Calculations on trigonal AlGeP (space group #156) with PET-MAD-S 1.6 (machine-learned potential) yield a K_0 of 75 GPa.
With DFT-HSE06, we obtain for β-cristobalite SiO2 (space group #122) (-2% uniaxial deformation along [110]) a calculated band gap E_g of 7.8 eV. Experiment gives SiO2 (P3221) an optical gap of 8.5 eV (the onset of absorption, not the exciton's peak, at 80 K, by optical absorption, on a single crystal).